According to self-consistent phonons (a learned potential corrected by PBEsol, on DFT's structure as the potential relaxed it when warm), hexagonal actinium bromide (AcBr3) in P63/m, hexagonal has a V_atom (300 K, SCPH, PBEsol-corrected machine-learned force field) of 33.15 Å3/atom and a SCPH anharmonicity score at 300 K for the structure relaxed by a PBEsol-corrected machine-learned interatomic potential of 0.26. Experimentally, it has a volume of 33.06 Å³/atom (diffraction).